DFT results

Compound	Symmetry	System	Method	Remark	WF [eV]	experiment
molybdenum rhenium sulfide (MoReS4)	Pmma	freestanding sheet, 2 layers	DFT-LDA	-	4.68	-
titanium iridium oxide (TiIrO4)	Cmmm	(100) slab, 12.7 Å film	DFT-LDA	-	6.11	-
tetragonal WSi2	I4/mmm	(001) slab, 3.9 Å film	GGA-PBE	-	4.51	WSi2 (I4/mmm): work function 4.7 eV (300 K)
marcasite-type NiAs2	-	(010) slab, 5.8 Å film	DFT-LDA	-	4.87	-
vanadium chloride (V2Cl)	C222	(001) slab, 11.5 Å film	DFT-LDA	-	4.88	-
rhombohedral graphite (C)	-	freestanding sheet, 2 layers	DFT-LDA	doubtful	4.52	C (graphene, P63/mmc): work function 4.34 eV (monolayer, film)
Mg-Al compound MgAl5	-	(010)-oriented film, about 7 Å thick ({110} on the underlying cubic axes)	DFT-LDA	-	3.95	-
ThSb	-	(001) film, about 13 Å thick, with As for the outermost Sb	r²SCAN+rVV10	-	3.14	-
Pd	-	(111)-oriented film, about 13 Å thick, with Pt for the outermost Pd	GGA-PBE	-	5.74	-
cobalt nickel silicide (CoNiSi4)	C2/m	(100) slab, 6.2 Å film	GGA-PBE	-	4.98	-
FeB-type TiSi	Pnma	(100) surface, 13.1 Å film	GGA-PBE	-	2.95	-
ZrN	P63/mmc	(10-10) surface, 5.5 Å film	DFT-LDA	-	3.67	ZrN (Fm-3m): work function 3.9 eV
scandium palladium antimonide (ScPdSb)	-	(110)-oriented film, about 9 Å thick (on the ordered crystal's own axes), with Ga for the outermost Sb	GGA-PBEsol	-	3.56	-
ordered W0.5Mo0.5	Cmmm	(010) slab, 4.4 Å film	RPBE	-	4.31	-
Li-Cu-Sn compound LiCu2Sn	P6_3/mmc	(10-10) slab, 7.3 Å film	GGA-PBE	-	4.45	-
Al-Cu compound AlCu	R-3m	(11-20) slab, 5.5 Å film	DFT-LDA	-	4.22	-